First-principles data

Calculations on a SrY₄In₅(110) slab (P4/mmm) (10.6 Å thick film) with PBEsol yield a surface energy per unit area of 0.89 J/m2. Calculations on a Ca₂Pd₃(101) slab (P4/mbm) (10.7 Å thick film) with PBEsol yield a surface energy per unit area of 0.98 J/m2. With HISS, we obtain for an ordered In₀.₈Al₀.₂N(010) slab (Cm) (3.4 Å thick film) (remark: doubtful: the cells may differ in a second way, such as a distortion that only some of them made, so their differences needn't come from the stated change) an EA of 3.47 eV. Calculations on Si-site Bi (Bi_Si) (6-fold site) in benitoite-type BaSi₄O₉ (substitution level 1/8) with TASK yield a strong-absorption onset (α = 10 μm⁻¹) of 6.603 eV, a reflectance at 589 nm of 7.027 %, a real refractive index (589 nm) of 1.714, an extinction coefficient at 589 nm of 0.094, a real refractive index (193 nm) of 1.767 and an extinction coefficient at 193 nm of 0.111. With r2SCAN, we obtain for a Mg₂ZrO₄(010) slab (C2/m) (5.0 Å thick film) a computed smallest valence-to-conduction band gap at the same k-point of 1.017 eV. With OFR2, we obtain for arsenic monosulfide (P2₁2₁2₁) a computed largest eigenvalue gap in the neighborhood of the Fermi level of 1.551 eV and a computed electronic gap between occupied and empty levels of 1.551 eV. Experimentally, AsS (P21/c) has a band gap of 2.4 eV (single crystal, photoconductivity threshold). Calculations on ZrW2CrMo2N6 (P312) with MS-PBEl yield a cell volume per atom of 10.1 Å3/atom. With PBEsol, we obtain for Ge-site Si (Si_Ge) (site 2 of 4) in Y₃Mn₂Ge₇ (Cmmm) (x_Si = 7.14%) an electronic DOS in a window of about ±0.4 eV centered on the Fermi energy of 0.584 states/eV per atom. With HSEsol, we obtain for the (100) surface of NbSi2C3 (Imm2) (9.4 Å film) (remark: doubtful: it includes the strain energy of another functional's geometry) a surface energy per unit area of 2.09 J/m2. With HSE12s, we obtain for Ga₅NAs₄ (Imm2) an electronic DOS in a window of about ±0.4 eV centered on the Fermi energy of 0.010 states/eV per atom. Calculations on a RbLaS₂(112̄0) slab (R3̄m) (8.5 Å thick film) with PBEsol yield an ionization potential (IP) of 4.35 eV. Calculations on ScCoP (Pnma) with r2SCAN+rVV10 yield a formation energy from the elements of -1.17 eV atom⁻¹. With HSE06, we obtain for Sb-site Si (Si_Sb) (7-fold site) in Ba₂SrSn₂Sb₄ (C2/m) (substitution level 1/16) a substitution energy of 0.79 eV. With r2SCAN, we obtain for a Pd₅Cu₄(101) slab (I4/mmm) (6.7 Å thick film) a surface energy per unit area of 1.74 J/m2. Calculations on Ca₃Ag₂Zn (Cmmm) with LDA yield an electronic DOS in a window of about ±0.2 eV centered on the Fermi energy of 0.792 states/eV per atom. With HSE06, we obtain for Ta substituting for Ti in a sheet of TiPtSe4 (1 in 6) a work function Φ of 4.57 eV. Calculations on Sb-site Pb (Pb_Sb) in Mn₂Pd₄SnSb (R3̄m) (substitution level 1/4) with r2SCAN+rVV10 yield a substitution energy of 0.50 eV. With LDA, we obtain for Se-site Bi (Bi_Se) in TaPtSe₂Te₂ (P3̄m1) (substitution level 1/8) an electronic DOS in a window of about ±0.4 eV centered on the Fermi energy of 0.441 states/eV per atom. With optB86b-vdW, we obtain for an Au₂Ag(001) slab (I4/mmm) (6.1 Å thick film) an electronic DOS in a window of about ±0.2 eV centered on the Fermi energy of 0.329 states/eV per atom. Calculations on a neutral Se self-interstitial (Seᵢ) in ordered Hf₀.₂Zr₀.₈Se₂ (C2/m) (relative to the pure elements, supercell of 30 atoms) with optB88-vdW (remark: doubtful: it includes the strain energy of another functional's geometry) yield a formation enthalpy of 1.59 eV. With MACE-MPA-0 (machine-learned potential), we obtain for Be₃Zn₂CdSe₃Te₃ (P31m) an isotropic aggregate VS of 2.371 km/s and a θD from elastic constants of 271.9 K. With PBEsol, we obtain for O substituting for N (site 2 of 2) in Ta2WCN2 (P1) (1 in 12) (remark: doubtful: it relaxed to a cell whose proportions differ from the given one's by over 8%) an electronic DOS in a window of about ±0.4 eV centered on the Fermi energy of 0.203 states/eV per atom. With r2SCAN, we obtain for a BaMgBi₂(100) slab (P4/nmm) (4.7 Å thick film) an ionization potential (IP) of 3.23 eV. Calculations on a HgGa₄P₄Se(112̄0) slab (R3m) (3.9 Å thick film) with r2SCAN+SOC (remark: doubtful: it includes the strain energy of another functional's geometry) yield a surface energy per unit area of 0.50 J/m2.